DFT results

With r²SCAN, we obtain for Ba6Se3TeS2 in C2/m a Γ-point frequency of the computational cell's topmost phonon branch of 182.0 cm⁻¹ and a formation energy referenced to the P4/mmm phases of Ba2SeTe and Ba2SeS of 2.463 meV atom⁻¹. Calculations on CdHg3Se4 in Cm with Stillinger-Weber (force field) yield a Γ-point frequency of the computational cell's topmost phonon branch of 238.9 cm⁻¹ and a formation energy referenced to the P63mc phases of CdSe and HgSe of 0.083 meV atom⁻¹. With r2SCAN+D3(BJ), we obtain for CaY2O4 in Fd-3m a Γ-point frequency of the computational cell's topmost phonon branch of 566.8 cm⁻¹. With GGA-PBEsol, we obtain for cubic BAs a Γ-point frequency of the computational cell's topmost phonon branch of 728.5 cm⁻¹. Calculations on Ga2AsP in Cmmm with HSE yield a Γ-point frequency of the computational cell's topmost phonon branch of 389.1 cm⁻¹ and a formation energy referenced to the P42/mnm phases of GaAs and GaP of 4.341 meV atom⁻¹. With HSE06+D3(BJ), we obtain for ZrVBr6 in P-31m (at 3 GPa) a Γ-point frequency of the computational cell's topmost phonon branch of 302.2 cm⁻¹ and a highest spin moment of any atom of 2.516 Bohr magnetons. Calculations on Na2In2Se3Te in C2 with SevenNet-l3i5 (machine-learned potential) yield a Γ-point frequency of the computational cell's topmost phonon branch of 193.9 cm⁻¹. Calculations on Sr2Ca4TeS5 in C2 with GGA-PBEsol yield a Γ-point frequency of the computational cell's topmost phonon branch of 252.3 cm⁻¹ and a hole effective mass (harmonic mean over directions) of 0.498 m_0. With GGA-PBEsol, we obtain for Li2MgCdSb2 in P-4m2 a Γ-point frequency of the computational cell's topmost phonon branch of 320.7 cm⁻¹. With vdW-DF-C09, we obtain for BaO4I2 in Ccce (remark: doubtful: it relaxed to a cell whose proportions differ from the given one's by over 8%) a Γ-point frequency of the computational cell's topmost phonon branch of 648.8 cm⁻¹. Calculations on RaBaSrSe3 in C2/m with HSE yield a Γ-point frequency of the computational cell's topmost phonon branch of 164.6 cm⁻¹ and a formation energy referenced to the P-3m1 phases of RaSr2Se3 and RaBa2Se3 of 10.25 meV atom⁻¹. With GGA-PBEsol, we obtain for Na2BrF in P4/mmm a Γ-point frequency of the computational cell's topmost phonon branch of 270.3 cm⁻¹. Calculations on TiSnO4 in I-4m2 with optB88-vdW yield a Γ-point frequency of the computational cell's topmost phonon branch of 754.9 cm⁻¹. With r²SCAN, we obtain for pyrite-type CdO2 a Γ-point frequency of the computational cell's topmost phonon branch of 873.0 cm⁻¹. With HSE, we obtain for Mn3ZnS2Te2 in Pm (+2.4% shear strain between [001] and [010]) (remark: doubtful: the differences between the cells may be largely numerical noise or rounding) a Γ-point frequency of the computational cell's topmost phonon branch of 315.3 cm⁻¹. With GGA-PBEsol, we obtain for CuCrO2 in Cmcm (at 3 GPa) a Γ-point frequency of the computational cell's topmost phonon branch of 733.2 cm⁻¹ and a highest spin moment of any atom of 2.354 Bohr magnetons. Measurements on CuCrO2 (R-3m) find an ordered moment of 2.8 μB (for Cr, give or take 0.2, the largest moment of an elliptical helix, at 5 K, by neutron diffraction, on a single crystal). Calculations on FrLiHgTe2 in I-4m2 with r²SCAN (remark: doubtful: two programs disagree under PBEsol) yield a Γ-point frequency of the computational cell's topmost phonon branch of 265.7 cm⁻¹. Calculations on LiCuInAlSe4 in I-4 with HSE yield a Γ-point frequency of the computational cell's topmost phonon branch of 371.7 cm⁻¹ and a formation energy referenced to the I-4 phases of Cu2InAlSe4 and Li2InAlSe4 of 5.001 meV atom⁻¹. Calculations on CsBiS2 in R3m with r²SCAN yield a Γ-point frequency of the computational cell's topmost phonon branch of 252.1 cm⁻¹. Calculations on Rb2TlI3 in Immm with GGA-PBEsol yield a Γ-point frequency of the computational cell's topmost phonon branch of 89.44 cm⁻¹. With HSE, we obtain for AgCuZnSiTeSe3 in P1 a Γ-point frequency of the computational cell's topmost phonon branch of 391.1 cm⁻¹ and a formation energy referenced to the I-4 phases of AgCuZnSiSe4 and AgCuZnSiTe4 of 11.02 meV atom⁻¹. Calculations on In2SeBr6 in I4/m with PET-OMat-S (machine-learned potential) yield a Γ-point frequency of the computational cell's topmost phonon branch of 200.9 cm⁻¹. With MACE-MPA-0 (machine-learned potential), we obtain for Ge in Cmmm a Γ-point frequency of the computational cell's topmost phonon branch of 111.3 cm⁻¹. Calculations on Bi2S2Te in C2/m with rVV10 yield a Γ-point frequency of the computational cell's topmost phonon branch of 225.4 cm⁻¹. With PET-OMat-S (machine-learned potential), we obtain for TiNiPd2 in P4/mmm a Γ-point frequency of the computational cell's topmost phonon branch of 249.0 cm⁻¹ and a formation energy referenced to the Pm-3m phases of TiNi3 and TiPd3 of 33.02 meV atom⁻¹. With r²SCAN, we obtain for CsNaLiF3 in I4mm a Γ-point frequency of the computational cell's topmost phonon branch of 481.0 cm⁻¹. Calculations on Lu2ScInGaN5 in Imm2 with r²SCAN yield a Γ-point frequency of the computational cell's topmost phonon branch of 641.6 cm⁻¹. Calculations on 9R-ZnS with HSE yield a Γ-point frequency of the computational cell's topmost phonon branch of 336.5 cm⁻¹. With HISS, we obtain for CaNbNO2 in I4cm a Γ-point frequency of the computational cell's topmost phonon branch of 1003 cm⁻¹. Calculations on ZnGa2SiP4 in I-42m with HSE yield a Γ-point frequency of the computational cell's topmost phonon branch of 482.7 cm⁻¹. With r²SCAN, we obtain for Sr4Pd4SbAs3 in Imm2 a Γ-point frequency of the computational cell's topmost phonon branch of 249.9 cm⁻¹ and a formation energy referenced to the P63/mmc phases of SrPdSb and SrPdAs of 7.436 meV atom⁻¹. With MACE-MPA-0 (machine-learned potential), we obtain for Ag2MnInO4 in C2/m a Γ-point frequency of the computational cell's topmost phonon branch of 553.3 cm⁻¹.